Formula & Symmetry & Case & measured & Theory & Remark & Result \\
\hline
AlB2-type TiB2 & P6/mmm & - & formation enthalpy -323.8 kJ/mol (298 K) & PBEsol & - & energy of formation -1.13 eV/atom \\
LaPSeY & R3m, No. 160 & - & - & PBEsol & - & bulk modulus 82 GPa \\
InN$_2$Sc & P4/nmm, No. 129 & - & - & PET-OMAD-S (machine-learned potential) & - & bulk modulus 183 GPa \\
Al$_2$GaN$_3$ & P3m1, No. 156 & - & Al2GaN3 (alloy, P63mc): band gap 4.87 eV (film, optical transmittance and reflectance) & WC & - & calculated smallest direct gap 2.853 eV \\
TiNbMoZn & P4mm & - & - & N12 & without LO-TO splitting & top optical phonon 264 cm-1 \\
Bi$_4$CdGe$_2$Zn & I$\bar{4}$, No. 82 & -4.5% biaxial strain in the (001) plane & - & MACE-MPA-0 (machine-learned potential) & - & volume 33.2 Å³/atom \\
AgGaS$_4$Sn & I$\bar{4}$, No. 82 & - & - & PBEsol & - & energy of formation -0.46 eV/atom \\
Mn$_6$N & P$\bar{3}$1m, No. 162 & - & - & SevenNet-l3i5 (machine-learned potential) & - & volume 10.5 Å³/atom \\
CuLiMgS$_4$Sn & I$\bar{4}$, No. 82 & - & - & SevenNet-l3i5 (machine-learned potential) & - & volume 21.8 Å³/atom \\
AlB5P5As & Pm & - & - & HSE06 & - & calculated band gap 0.57 eV \\
AlGaTe$_3$ & Cc, No. 9 & -2% biaxial strain in the (100) plane & - & LDA & - & energy relative to the unstrained cell 6.530 meV/atom; mean in-plane stress, positive in tension -1.782 GPa \\
CsHgSb & R3m, No. 160 & - & - & HSE06 & - & calculated band gap 0.00 eV \\
ZrTa2Mo & P4/mmm & - & - & PBEsol & - & lowest optical phonon at the zone centre (negative if imaginary) 80.35 cm⁻¹; resistivity from phonons at 300 K (in the basal plane) 23.73 μΩ cm; resistivity from phonons at 300 K (along c) 34.54 μΩ cm; electron-phonon coupling constant λ 0.887; electrons' mean free path at 300 K 3.118 nm \\
TaMoCN & Pmm2 & - & - & r2SCAN+SOC & doubtful & resistivity times mean free path, ρλ (mean over directions) 57.04 10⁻¹⁶ Ω m² \\
MgCu2SiS2Se2 & Fmm2 & - & - & r²SCAN & - & mean electron mass 0.23 m_e \\
Al$_4$GaInN$_3$P$_3$ & Cm, No. 8 & - & - & r²SCAN & - & lowest optical phonon at the zone centre (negative if imaginary) 97.55 cm⁻¹ \\
KN$_3$ & R$\bar{3}$m, No. 166 & - & KN3 (I4/mcm): volume 16.62 Å³/atom (diffraction) & mBEEF & - & volume 20.5 Å³/atom \\
BN & F$\bar{4}$3m, No. 216 & +1.2% uniaxial strain along [001] & unstrained BN (F-43m): volume 5.91 Å³/atom (diffraction) & PBEsol & - & volume 5.9 Å³/atom \\
LiYPdSn & F-43m & - & - & PBEsol on HSE06 bands + SOC & - & electron mobility at 300 K (mean over directions) 79.35 cm²/(V s); hole mobility at 300 K (mean over directions) 409.5 cm²/(V s) \\
Te2AsPSe & C2/m & - & - & PBEsol & doubtful: the gap is so narrow that the bands may be inverted & hole mass (harmonic mean over directions) 0.250 m_e \\
WMoPt2 & Pmmm & - & - & optB88-vdW & without LO-TO splitting & top optical phonon 190 cm-1 \\
Ga$_4$In$_3$P$_7$ & R3m, No. 160 & - & - & PBEsol & - & mean electron mass 0.08 m_e \\
CaCl$_2$I$_2$Rb$_2$ & I4/mmm, No. 139 & at 1.5 GPa & - & HSE06 & - & calculated band gap 5.42 eV \\
CoPt$_3$ & C2/m, No. 12 & +1.2% biaxial strain in the (001) plane & - & HSE06 & - & lowest optical phonon at the zone centre (negative if imaginary) 83.12 cm⁻¹ \\
beta-O$_3$W & Pbcn, No. 60 & at 12 GPa & O3W (P21/c) at ambient pressure: smallest direct gap 3.5 eV (direct optical gap, photoelectrochemical) & HSE06 & - & calculated smallest direct gap 2.985 eV \\
CuTiZr$_2$ & P4/mmm, No. 123 & - & - & PET-OMAD-S (machine-learned potential) & - & lowest optical phonon at the zone centre (negative if imaginary) 115.9 cm⁻¹ \\
InGaAsP & R3m & - & - & PET-OMat-S (machine-learned potential) & - & energy of formation -0.15 eV/atom \\
Ag$_2$AuMnS$_4$ & I$\bar{4}$2m, No. 121 & +0.5% biaxial strain in the (001) plane & - & SCAN+rVV10 & - & net moment 0.26 μB/atom \\
CuSi$_2$Y$_3$Zn$_3$ & P$\bar{6}$2m, No. 189 & - & - & PET-OMat-S (machine-learned potential) & - & lowest optical phonon at the zone centre (negative if imaginary) 108.5 cm⁻¹ \\
BaCa$_2$Pb$_3$S$_6$ & C2/m, No. 12 & - & - & MACE-MPA-0+D3(BJ) (machine-learned potential) & - & volume 26.0 Å³/atom \\
Al$_2$BeSeTe$_3$ & P1, No. 1 & +1.5% uniaxial strain along [100] & - & r²SCAN & - & longest distance from Te to its first shell of neighbours 2.649 Å; mean transverse strain -0.461 % \\
PtRu & P$\bar{3}$m1, No. 164 & - & - & r²SCAN & - & density of states within about 0.2 eV of the Fermi level 1.227 states/eV per atom; mean Fermi velocity 4.116 10⁵ m/s; Drude plasma energy (mean over directions) 7.231 eV; Drude plasma energy (in the basal plane) 7.880 eV; Drude plasma energy (along c) 5.716 eV; resistivity times mean free path, ρλ (mean over directions) 5.162 10⁻¹⁶ Ω m² \\